Computed values

## MoCrN2 (space group P-3m1), 4 GPa
DFT (PBE) results
remark: doubtful
volume: 9.0 Å³/atom

## In6As3SbP2 (space group P31m), uniaxial strain ε = -3% along [0001]
DFT (PBEsol) results
lattice constant a: 7.492 Å
lattice constant c: 6.842 Å
density: 5.479 g/cm³
mean distance to the nearest neighbour: 2.584 Å
shortest distance from As to its first shell of neighbours: 2.612 Å
longest distance from As to its first shell of neighbours: 2.630 Å

## SnGeO4 (space group P2/c), +2% biaxial strain in the (001) plane
SCAN results
electron effective mass: 0.18 m_e

## La3Ru4Fe4B6 (space group Fmm2)
DFT (PBEsol) results
lattice constant a: 5.297 Å
lattice constant b: 9.747 Å
lattice constant c: 16.80 Å
density: 8.497 g/cm³
mean distance to the nearest neighbour: 2.223 Å
shortest distance from Ru to its first shell of neighbours: 2.165 Å

## cubic ZrBaO3 (space group Pm-3m), (001) plane strained biaxially by +1.5%
DFT (PBEsol) results
remark: without LO-TO splitting
highest zone-center phonon: 506 cm-1
lab value: unstrained ZrBaO3 (cubic perovskite, Pm-3m): highest zone-centre phonon = 520 cm⁻¹ (ceramic, IR spectroscopy)

## Ru (space group Fm-3m)
DFT (PBE) results
elastic constant C44: 240.8 GPa
Poisson's ratio (Hill average): 0.252
longitudinal speed of sound in a polycrystal: 6.740 km/s
transverse speed of sound in a polycrystal: 3.879 km/s
elastic Debye temperature: 534.3 K
lab value: Ru (P63/mmc): transverse speed of sound = 3.93 km/s (single crystal, 295 K); Ru (hcp, P63/mmc): Poisson's ratio = 0.25, longitudinal speed of sound = 6530 m/s (293 K); Ru (hexagonal, P63/mmc): Debye temperature = 600 K

## In2AlP2As (space group I-4m2)
DFT (PBE) results
electron effective mass: 0.07 m_e

## YScIn2N4 (space group Pmm2)
DFT (PBE) results
remark: without LO-TO splitting
highest zone-center phonon: 559 cm-1